ZrPdB in Pmmm, orthorhombic
functional: DFT-r2SCAN
cell volume per atom: 14 Å³ per atom

gallium(II) bromide in C2/m, monoclinic
functional: r2SCAN+rVV10
cell volume per atom: 31 Å³ per atom

MnO in R-3m
functional: DFT-HSE06
cell volume per atom: 11 Å³ per atom
experiment: MnO (Fm-3m): volume 10.96 Å³/atom (diffraction)

Cu2Ge2Te3 in R3, rhombohedral
functional: r2SCAN+rVV10
cell volume per atom: 26 Å³ per atom

Li2AgSiO4 in Pc, monoclinic
functional: DFT-r2SCAN
cell volume per atom: 11 Å³ per atom

ScCoBi7 in P3, trigonal
functional: r2SCAN+rVV10
cell volume per atom: 31 Å³ per atom

LiMn2FeO4 in Ama2, orthorhombic
functional: r2SCAN+U
cell volume per atom: 12 Å³ per atom

6H-BaTiHO2
functional: DFT-r2SCAN
cell volume per atom: 13 Å³ per atom

Ag4MoO4 in P2/c, monoclinic, spin-paired calculation
functional: DFT-r2SCAN
cell volume per atom: 14 Å³ per atom

LiCo4Mn5Si10N20 in I-4
functional: DFT-r2SCAN
cell volume per atom: 10 Å³ per atom

CaRu2O6 in P-31m, trigonal
functional: DFT-HSE06
cell volume per atom: 13 Å³ per atom

La3MoS6 in P21/m, monoclinic
functional: r2SCAN+rVV10
cell volume per atom: 23 Å³ per atom

Ag5TiS4 in P-1, triclinic
functional: r2SCAN+rVV10
cell volume per atom: 20 Å³ per atom

arsenopyrite-type FeAsTe
functional: DFT-r2SCAN
cell volume per atom: 18 Å³ per atom

Co9Si in R-3m, rhombohedral
functional: DFT-r2SCAN
cell volume per atom: 11 Å³ per atom

CaHfSe3 in Pnma, orthorhombic
functional: r2SCANh
cell volume per atom: 25 Å³ per atom